DFT results

Crystal & Symmetry & System & Theory & Remark & Result & lab value \\
\hline
As$_{2}$CaCu$_{2}$Li & P$\bar{3}$m1 & - & isotropic Eliashberg theory in PBEsol & - & superconducting temperature by isotropic Eliashberg theory 0.0 K & - \\
H$_{2}$PdZr$_{2}$ & I4/mmm & - & r²SCAN & - & resistivity at 300 K 53.0 μΩ cm & - \\
NaPt4In4 & R-3m & - & r²SCAN & - & share of sunlight that a flat surface absorbs 30 %; plasmonic quality −ε1/ε2 at 633 nm 1.00; reflectance at 633 nm 71 %; transmittance of daylight through a film 10 nm thick 38 % & - \\
CrNaSe & P4/nmm & - & HSE06 & - & theoretical least direct gap 0.30 eV & - \\
I$_{3}$Y & R$\bar{3}$ & - & r2SCAN+rVV10 & - & magnetic moment 0.00 μB/atom & - \\
B$_{2}$Se$_{4}$Ta & P3m1 & - & PBE & - & magnetic moment 0.00 μB/atom & - \\
LiAlC & F-43m & element: Li & r²SCAN & - & binding energy of the loosest Li atom 1.49 eV; voltage for the loosest Li atom 1.49 V; volume that the loosest Li atom takes up 3.6 Å³; change of the cell's net moment with one Li atom removed 0.00 μB & - \\
double perovskite GeLa$_{2}$MgO$_{6}$ & - & - & r²SCAN & - & static dielectric constant 25.8 & - \\
B$_{2}$O$_{6}$U & C2 & - & r2SCAN+rVV10 & without LO-TO splitting & highest zone-center phonon 1466 cm-1 & - \\
AsClSr$_{2}$ & I4$_{1}$/amd & - & r²SCAN & - & theoretical Kane energy of the transition across the least direct gap 1.05 eV; theoretical height of the onset of absorption above the band gap 0.09 eV & - \\
HgKSb & P4/nmm & - & r²SCAN & - & density 6.14 g/cm³; cohesive energy 1.66 eV/atom; states at Fermi level 0.252 per eV per atom & - \\
AlHO$_{2}$ & Pmn2$_{1}$ & - & HSE06 & - & static dielectric constant 9.2 & - \\
In$_{3}$Li$_{3}$O$_{12}$W$_{2}$ & R3 & - & r²SCAN & - & theoretical band gap 3.38 eV & - \\
Lu3TlN & Pm-3m & - & r²SCAN & - & resistivity at 300 K of a square wire 8 nm wide in r2SCAN 49.1 μΩ cm & - \\
CaLuPtRh & F$\bar{4}$3m & - & r²SCAN & - & formation energy -0.89 eV/atom & - \\
AsCuSr & P6$_{3}$/mmc & - & r2SCAN+rVV10 & - & volume 22.0 Å³/atom & - \\
HgIn$_{2}$S$_{4}$ thiospinel & - & - & HSE06 & - & theoretical band gap 1.45 eV & band gap 1.67 eV (10 K, optical transmission) \\
BeSc$_{2}$Zn & Fm$\bar{3}$m & - & r²SCAN & - & magnetic moment 0.00 μB/atom & - \\
LuNiSi2 & Cmcm & - & r2SCAN, for the best-conducting or the mean polarisation & - & energy of the lowest plasmon for the best-conducting or the mean polarisation 17.93 eV & - \\
K$_{8}$S$_{9}$Sb$_{2}$ & P$\bar{3}$m1 & - & r²SCAN & - & density 1.93 g/cm³; cohesive energy 3.05 eV/atom & - \\
CuSe$_{2}$TeThTl & Cmcm & - & DD-r2SCANH with spin-orbit coupling & - & excess of the least direct gap over the band gap by DD-r2SCANH 0.11 eV & - \\
molybdomenite (O$_{3}$PbSe) & - & - & HSE06, on the structure from r2SCAN & - & electronic permittivity in HSE06 4.12 & - \\
RhSiV$_{6}$ & Pm$\bar{3}$ & - & r²SCAN & - & formation energy -0.41 eV/atom & - \\
perovskite CaCsH$_{3}$ & - & - & r²SCAN & - & density 3.00 g/cm³; energy above competing phases 6 meV/atom; cohesive energy 2.46 eV/atom & - \\
CsPb$_{4}$Pt$_{3}$ & R$\bar{3}$m & - & r²SCAN & - & spin polarisation of the current, negative for the minority spin 0.0 %; lowest plasma frequency of any direction 0.88 eV; highest plasma frequency of any direction 3.30 eV; resistivity times mean free path 35.2 10⁻¹⁶ Ω m²; resistivity times mean free path, along the best axis 24.4 10⁻¹⁶ Ω m²; resistivity times mean free path, along the worst axis 295.4 10⁻¹⁶ Ω m² & - \\
Ca$_{2}$H$_{6}$LiOs & Fm$\bar{3}$m & - & r²SCAN & - & formation energy -0.53 eV/atom & - \\
CsF$_{6}$Pa & R$\bar{3}$ & - & r²SCAN & - & formation energy -3.87 eV/atom & - \\
Ba$_{2}$NiO$_{6}$Ti & P$\bar{3}$m1 & - & r2SCAN+rVV10 & - & magnetic moment 0.00 μB/atom & - \\
Ca$_{2}$Sn & P6$_{3}$/mmc & - & r2SCAN+rVV10 & - & plasmonic quality −ε1/ε2 at 300 nm 0.39 & - \\
Li$_{3}$O$_{4}$V & P$\bar{4}$3m & - & r²SCAN & - & highest zone-centre line's slope with pressure 3.79 cm⁻¹ per GPa; highest zone-centre line's Grüneisen parameter 0.33; highest Raman-active line's slope with pressure 3.79 cm⁻¹ per GPa; least Grüneisen parameter of a zone-centre line above 50 cm⁻¹ -0.20; bulk modulus under hydrostatic pressure 72 GPa; highest vibration at Γ, without the longitudinal shift 835 cm⁻¹ & Li3O4V (Pmn21): highest zone-centre phonon 884 cm⁻¹ (powder, infrared absorption) \\
NNa$_{2}$O$_{2}$V & Pna2$_{1}$ & - & r2SCAN+rVV10 & - & volume 14.0 Å³/atom & - \\
HfPd$_{5}$ & P$\bar{6}$2m & - & linear response in PBEsol & - & electron-phonon coupling λ 0.10 & - \\